Task: estimate the HISS result for chalcopyrite AgGaSe$_2$ (structure from r2SCAN relaxation).
Answer: calculated band gap E$_g$ 1.83 eV
Experimentally, it has a band gap of 1.8 eV (powder, optical band gap).

Task: estimate the AM05 result for orthorhombic TiPd martensite.
Answer: lattice parameter along the a axis 4.525 Å, unit cell dimension b 2.754 Å and unit-cell parameter c 4.834 Å
In the lab, TiPd (Pmma) shows a = 4.56 Å (powder, X-ray diffraction, on the paper's own axes).

Q: What does PBE+D3 give for SrMgF$_4$ (space group P2$_1$, #4)?
A: The ΔH$_f$ is -3.76 eV/atom.

Task: estimate the LDA result for Ni2Mo3O8 (space group P63mc).
Answer: ΔH$_f$ -1.83 eV/atom

Q: What does HSEsol give for ErBiW$_2$O$_9$ (space group Pnma, #62)?
A: The lattice parameter along the a axis is 31.681 Å, the unit cell dimension b is 5.583 Å and the unit-cell parameter c is 3.888 Å.
Experiment gives it a = 32.112, b = 5.64, c = 3.958 Å (293 K, diffraction, on the paper's own axes).

Q: What does PBE0 give for tetragonal RbH$_2$PO$_4$?
A: The calculated lowest direct bandgap is 7.97 eV.

Task: estimate the optB86b-vdW result for D8m Mo$_5$Si$_3$.
Answer: net magnetization 0.00 μ_B/atom

Q: What does optB88-vdW give for chalcopyrite CdGeP$_2$ (space group I-42d, #122)?
A: The average volume per atom is 23.0 Å³/atom.
In experiments on CdGeP2 (I-42d), the volume is 22.15 Å³/atom (diffraction).

Task: estimate the HSEsol result for Pb$_5$Ge$_3$O$_{11}$ (space group P3, #143).
Answer: calculated lowest direct bandgap 3.56 eV
Measurements on Pb5Ge3O11 (P3) find a band gap of 3.2 eV (single crystal, approximate).

Task: estimate the revPBE+D3 result for 1T-NiTe$_2$ (space group P-3m1, #164) (remark: D3 may have made this false).
Answer: average volume per atom 21.2 Å³/atom
As measured, it has a volume of 22.94 Å³/atom (diffraction).

Q: What does revPBE give for α-Fe$_2$O$_3$?
A: The lattice parameter along the a axis is 5.051 Å and the unit-cell parameter c is 13.993 Å.
In experiments on it, a = 5.04, c = 13.76 Å (hematite).

Q: What does r2SCAN with independent particles and HSE06's gap, at 589 nm give for B1 AgBr (structure from r2SCAN relaxation)?
A: The real part of the refractive index is 2.34 and the birefringence δ is 0.000.
When it is measured, the refractive index is 2.253 (bromargyrite (halite type), at 589 nm).